First-principles data

Task: estimate the GAM result for Bi4As2Se3 (#164).
Answer: calculated electronic band gap 0.49 eV

Q: What does SOGGA11 give for In3GaTeSe2S (Cm) (Cm order with 50% unlike pairs) (remark: doubtful: it includes the strain energy of another functional's geometry)?
A: The heat of formation is -0.40 eV atom⁻¹.

Task: estimate the LDA result for RbKNaSb (P-6m2).
Answer: heat of formation -0.46 eV atom⁻¹

Task: estimate the BEEF-vdW result for TaV2TiSi4 (#25) (remark: doubtful).
Answer: N(E) within ~0.2 eV of EF 0.597 states/eV per atom

Q: What does optB88-vdW give for ordered Ta0.5Nb0.5C (#187) (at 10 GPa)?
A: The N(E) within ~0.2 eV of EF is 0.389 states/eV per atom and the average Fermi velocity is 4.541 10⁵ m/s.

Task: estimate the LDA result for In2Cu4Ni5Sb (#156).
Answer: N(E) within ~0.4 eV of EF 0.663 states/eV per atom

Task: estimate the PBEsol result for Lu2Mo2C3 (C2/m) (+1.5% biaxial strain in the (001) plane, other dimensions held).
Answer: reflectivity R(λ = 589 nm) 48.10 %, RI at 589 nm 3.306, imaginary refractive index (589 nm) 2.634, RI at 193 nm 2.006 and imaginary refractive index (193 nm) 2.147

Task: estimate the HSE06 result for ordered Rb0.5Na0.5PbSb0.25As0.75 (#8) (-1% biaxial strain in the (001) plane).
Answer: distance from Pb to its farthest first-shell neighbor 2.990 Å and relative change in the (001) interplanar spacing 0.591 %

Q: What does evGW@r2SCAN give for GaSbO4 (#12) (+2.25% shear strain between [010] and [001])?
A: The calculated smallest direct gap is 4.570 eV.

Task: estimate the PBEsol+DMFT result for Cu3Co5 (#25).
Answer: largest persistent d-electron local moment in the paramagnet 1.012 μB, instantaneous d-shell moment (maximum over sites) 1.635 μB and effective mass enhancement 2.519

Q: What does HISS give for AuAsTe (C2/c)?
A: The calculated smallest direct gap is 1.326 eV and the orientationally averaged effective hole mass (harmonic average) is 0.287 m₀.

Q: What does PET-OMat-S (machine-learned potential) give for InMo3O9 (#183) (+1.2% uniaxial strain along [0001])?
A: The cell volume per atom is 15.0 Å3/atom.

Q: What does PBEsol give for In3AlScYTe6 (#5) (C2 order with 53% unlike pairs)?
A: The N(E) within ~0.4 eV of EF is 0.384 states/eV per atom and the energy measured from that of the C2 ordering with an unlike-pair fraction of 40% is 39.93 meV atom⁻¹.

Task: estimate the PBEsol result for Cd2Au2Ca3Sb4 (#164).
Answer: cell volume per atom 26.1 Å3/atom

Task: estimate the HSE06 result for PtPd3CoAl5 (#25).
Answer: N(E) within ~0.2 eV of EF 0.251 states/eV per atom, spin polarization around the Fermi energy -4.62 % and largest atomic spin magnetic moment 1.590 μB

Task: estimate the PET-OMat-S (machine-learned potential) result for Al4Ni2CoNb (#123).
Answer: cell volume per atom 13.3 Å3/atom

Task: estimate the r2SCAN result for ordered Hf0.75Ti0.25RhSi (#8).
Answer: crystal density 10.00 g/cm³, nearest-neighbor distance averaged over all atoms 2.515 Å, a-axis lattice constant 12.87 Å, unit-cell parameter b 7.757 Å, c lattice constant 9.780 Å and conventional-cell β 131.2 degrees

Q: What does HSE06 give for MoZn2O4 (#15)?
A: The cell volume per atom is 13.5 Å3/atom.

Q: What does PBEsol give for SnSc4Te3 (#221)?
A: The calculated electronic band gap is 0.00 eV.

Task: estimate the r2SCAN result for ordered Ga0.8Al0.2As (#82) (+1% biaxial strain in the (001) plane).
Answer: a-axis lattice constant 9.054 Å, c lattice constant 5.619 Å, crystal density 4.906 g/cm³, nearest-neighbor distance averaged over all atoms 2.463 Å, shortest bond length from Al to its first coordination sphere 2.463 Å and distance from Al to its farthest first-shell neighbor 2.463 Å

Q: What does r2SCAN give for MoTiAs (#189)?
A: The cell volume per atom is 15.5 Å3/atom.

Q: What does PBEsol give for Hf6CN5 (C2/m) (-2.4% uniaxial strain along [010])?
A: The calculated electronic band gap is 0.00 eV.

Q: What does PBEsol+DMFT give for AlCoMn2 (#216) (-1.5% biaxial strain in the (110) plane)?
A: The largest persistent d-electron local moment in the paramagnet is 3.015 μB and the instantaneous d-shell moment (maximum over sites) is 3.310 μB.

Q: What does PBEsol give for MnV2S2Se2 (C2/m) (spins parallel)?
A: The a-axis lattice constant is 12.37 Å, the unit-cell parameter b is 3.183 Å, the c lattice constant is 5.906 Å, the crystal density is 5.957 g/cm³ and the nearest-neighbor distance averaged over all atoms is 2.380 Å.

Task: estimate the AM05 result for BiCdAu6 (#25).
Answer: N(E) within ~0.2 eV of EF 0.236 states/eV per atom

Task: estimate the HSE06 result for Pb3STeSe (C2/m) (+1.2% biaxial strain in the (100) plane).
Answer: electron effective mass 0.15 m₀

Task: estimate the MS0 result for ordered CsK0.5Rb0.5S3 (#8).
Answer: electron effective mass 0.77 m₀

Q: What does HSE06+D3 give for C8H8Br4 (P21/c) (+1.5% biaxial strain in the (001) plane)?
A: The a-axis lattice constant is 6.758 Å, the unit-cell parameter b is 12.79 Å, the c lattice constant is 8.485 Å, the crystal density is 2.493 g/cm³, the nearest-neighbor distance averaged over all atoms is 1.298 Å and the shortest bond length from H to its first coordination sphere is 1.088 Å.
Experiment gives C8H8Br4 (P21/c) a = 6.603 Å (173 K, X-ray diffraction, on the paper's own axes).

Q: What does PBEsol give for SiO2 (#14) (-0.75% biaxial strain in the (100) plane)?
A: The one-third of the trace of the high-frequency dielectric tensor is 2.140 and the static refractive index n(0) averaged over directions is 1.463.
As measured, unstrained SiO2 (amorphous) has an electronic permittivity of 2.098 (extrapolated from visible refractive index, refractive index dispersion). As measured, unstrained SiO2 (quartz, P3121) has a refractive index of 1.544 (optical frequencies).

Q: What does HSE06 give for Ga5IrHf (#123)?
A: The calculated electronic band gap is 0.00 eV.

Q: What does r2SCAN give for In3Ni2Co (#123)?
A: The cell volume per atom is 15.2 Å3/atom.

Task: estimate the r2SCANh result for BaCaV2O7 (C2).
Answer: cell volume per atom 16.2 Å3/atom